DFT results

* Al1 Fe2 Sc6 (#71): r2SCAN magnetization M 0.24 μB/atom
* Mg3 Mo1 O6 (#148): DD-r2SCANH with spin-orbit coupling calculated Eg 4.69 eV
* baddeleyite-type TaON: HSE06 calculated minimum direct band gap 3.36 eV, calculated Eg^SOC 3.12 eV [lab value: smallest direct gap = 2.67 eV (powder, optical), band gap = 2.5 eV (approximate value)]
* Hg1 N2 Si1 (#33): HSE06 calculated Eg 1.63 eV
* As1 In1 Te1 Zn1 (#160): HSE06 calculated Eg 0.88 eV
* Co4 Ge6 Y1 (#121): r2SCAN enthalpy of formation -0.27 eV/atom
* Cd1 Mg1 (#221): r2SCAN+rVV10 current spin polarization (I_maj − I_min)/(I_maj + I_min) 0.00 %, vF (rms) 13.58 10⁵ m/s, min. plasma freq. over all directions 8.50 eV, ρλ figure of merit 9.5 10⁻¹⁶ Ω m², resistivity–mean free path product along the most favorable axis 9.5 10⁻¹⁶ Ω m², worst-axis ρλ product 9.5 10⁻¹⁶ Ω m²
* Cu2 Se3 Sn1 Te1 Zn1 (#1): r2SCAN magnetization M 0.00 μB/atom